formula	space group	case	observed	theory	remark	result
Lu-substituted wurtzite GaN (8.33% cation-site substitution)	-	(0001) layer biaxially strained by -1%, one Ga₄₄Lu₄N₄₈ quasirandom cell, no configurational averaging	-	LDA	not checked against measurements	a-axis length 3.163 Å; cell length c 5.202 Å
scandium-doped AlN, hexagonal BN-like polymorph with planarity enforced, 16.7% cation-site doping	-	in-plane lattice fixed to that of wurtzite (0001) at 0% biaxial strain, one Al₄₀Sc₈N₄₈ special quasirandom structure	-	r2SCAN+rVV10	not checked against measurements	a-axis length 3.180 Å; cell length c 4.444 Å
Pt2Al3	P-3m1	-	a = 4.208, c = 5.172 Å (Ni2Al3 type)	PBEsol	-	unit cell dimension a 4.2044 Å; cell length c 5.1843 Å
wurtzite Zn₀.₆₇Mg₀.₃₃O with 8.33% of the anions replaced by Se	-	relaxed lattice parameters and positions (zero stress), one Zn₃₂Mg₁₆O₄₄Se₄ SQS, no configurational averaging	-	HSE06	not checked against measurements	a-axis length 3.315 Å; cell length c 5.291 Å
B19 WIr	Pmma	-	a = 4.452, b = 2.76, c = 4.811 Å (on the paper's own axes)	PBEsol	-	unit cell dimension a 4.4409 Å; cell parameter along the b axis 2.7571 Å; cell length c 4.8073 Å
polar orthorhombic HfO₂ (space group 29) with cation-site Ca at 6.25% and compensating O vacancies on 3.12% of the O sublattice	-	(111) layer biaxially strained by -2%, one Hf₃₀Ca₂O₆₂ quasirandom cell, no configurational averaging	-	LDA	not checked against measurements	a-axis length 5.146 Å; cell parameter b 4.946 Å; cell length c 5.012 Å
perovskite BaTiO3 with 2 Zr for Ti in 8 formula units	-	one quasi-random cell, stress-free, space group Cm, pseudocubic axes a ≤ b ≤ c	-	LDA	not checked against measurements	unit-cell dimension a 3.986 Å; unit-cell edge length b 3.986 Å; unit-cell dimension c 4.059 Å; formula-unit volume 64.48 Å3; average M–X–M angle between connected octahedra 173.4 degrees; largest departure of a unit-cell angle from 90° 0.1 degrees
Ca+Ti co-substituted rocksalt AlN (cation-site fractions: 12.5% Ca, 12.5% Ti)	-	relaxed lattice parameters and positions (zero stress), one Al₃₆Ca₆Ti₆N₄₈ SQS, no configurational averaging	-	LDA	not checked against measurements	a-axis length 4.148 Å
polar orthorhombic HfO₂ (space group 29) with cation-site Lu at 6.25% and compensating O vacancies on 1.56% of the O sublattice	-	relaxed lattice parameters and positions (zero stress), one Hf₃₀Lu₂O₆₃ SQS, no configurational averaging	-	PBEsol	not checked against measurements	a-axis length 5.236 Å; cell parameter b 5.028 Å; cell length c 5.065 Å
rs-AlN with 33.3 cation% Er	-	relaxed lattice parameters and positions (zero stress), one Al₃₂Er₁₆N₄₈ SQS, no configurational averaging	-	r2SCAN+rVV10	not checked against measurements	a-axis length 4.421 Å
Pd₁₅P₂	R3̄	-	-	r²SCAN	-	a_hex 7.158 Å; c_hex 17.192 Å
magnesium-doped ZnO, hexagonal BN-like polymorph with planarity enforced, 50% cation-site doping	-	in-plane lattice fixed to that of wurtzite (0001) at +1% biaxial strain, one Zn₂₄Mg₂₄O₄₈ special quasirandom structure	-	PBEsol	not checked against measurements	a-axis length 3.287 Å; cell length c 4.570 Å
lanthanum-doped Ga₀.₇₅Sc₀.₂₅N, hexagonal BN-like polymorph with planarity enforced, 2.08% cation-site doping	-	relaxed lattice parameters and positions (zero stress), one Ga₃₅Sc₁₂LaN₄₈ SQS, no configurational averaging	-	r²SCAN	not checked against measurements	a-axis length 3.438 Å; cell length c 4.619 Å
wurtzite AlN with Ca on 8.33% of the cation sites and Ti on 8.33% of the cation sites	-	stress-free, one quasi-random Al40Ca4Ti4N48 cell	-	PBEsol	not checked against measurements	a-axis length 3.187 Å; cell length c 5.020 Å
LaPd₂Ge₂	I4/mmm	-	a = 4.338, c = 10.063 Å (CeAl2Ga2 type)	r²SCAN	-	unit cell dimension a 4.387 Å; cell length c 10.122 Å
polar orthorhombic (Pca21) Hf0.5Zr0.5O2	-	(101) film at 0% biaxial strain, one quasi-random Hf16Zr16O64 cell	-	r2SCAN+rVV10	not checked against measurements	a-axis length 5.250 Å; cell parameter b 5.040 Å; cell length c 5.063 Å
zb-GaN supercell whose cation sublattice is 2.08% magnesium and whose anion sublattice is 2.08% oxygen	-	relaxed lattice parameters and positions (zero stress), one Ga₄₇MgN₄₇O SQS, no configurational averaging	-	r²SCAN	not checked against measurements	a-axis length 4.502 Å
O-deficient orthorhombic Pca2_1 Hf₀.₅Zr₀.₅O₂ with uncompensated vacancies on 1.56% of the O sites	-	relaxed lattice parameters and positions (zero stress), one Hf₁₆Zr₁₆O₆₃ SQS, no configurational averaging	-	HSE06	not checked against measurements	a-axis length 5.254 Å; cell parameter b 5.046 Å; cell length c 5.065 Å
perovskite-type SrTiO₃ in which calcium replaces 5 of the strontium atoms in 8 formula units	-	1 SQS cell, unstressed, sp. gr. Pm, apc ≤ bpc ≤ cpc	-	r2SCAN+rVV10	not checked against measurements	unit-cell dimension a 3.840 Å; unit-cell edge length b 3.850 Å; unit-cell dimension c 3.852 Å; formula-unit volume 56.95 Å3
polar orthorhombic (Pca21) Hf0.5Zr0.5O2 with S on 3.12% of the anion sites	-	relaxed lattice parameters and positions (zero stress), one Hf₁₆Zr₁₆O₆₂S₂ SQS, no configurational averaging	-	LDA	not checked against measurements	a-axis length 5.227 Å; cell parameter b 5.034 Å; cell length c 5.022 Å
anatase TiO2 with 2 Ce for Ti in 8 formula units	-	one quasi-random cell, stress-free, space group P-1, the ideal anatase cell's axes a ≤ b	-	PBEsol	not checked against measurements; the anatase cell is partly reconstructed	unit-cell dimension a 3.722 Å; unit-cell edge length b 3.838 Å; unit-cell dimension c 10.595 Å; formula-unit volume 37.18 Å3; largest departure of a unit-cell angle from 90° 10.3 degrees
Mg-substituted wurtzite ZnO (66.7% cation-site substitution)	-	(0001) layer biaxially strained by -2%, one Mg₃₂Zn₁₆O₄₈ quasirandom cell, no configurational averaging	-	LDA	not checked against measurements	a-axis length 3.164 Å; cell length c 5.177 Å
polar orthorhombic HfO₂ (space group 29) with cation-site Al at 6.25% and compensating O vacancies on 1.56% of the O sublattice	-	(001) layer biaxially strained by 0%, one Hf₃₀Al₂O₆₃ quasirandom cell, no configurational averaging	-	LDA	not checked against measurements	a-axis length 5.167 Å; cell parameter b 4.959 Å; cell length c 4.987 Å
B1 MgO with 4 substitutional Be on the Mg sublattice per 16-formula-unit supercell	-	one quasi-random supercell, film orientation: (001), biaxial strain: -2%, space group: P1, pseudocubic axes: a ≤ b	-	LDA	not checked against measurements	unit-cell dimension a 4.031 Å; unit-cell edge length b 4.033 Å; unit-cell dimension c 4.200 Å; formula-unit volume 17.06 Å3; largest departure of a unit-cell angle from 90° 1.3 degrees